KNaTeO3·3H2O (P31c): calculated and measured properties

### Volume
| source | value | notes |
|---|---|---|
| expt. | 11.12 Å³/atom | diffraction |
| r²SCAN+rVV10 | 10.54 Å³/atom | calculated |
| r2SCAN | 10.87 Å³/atom | calculated |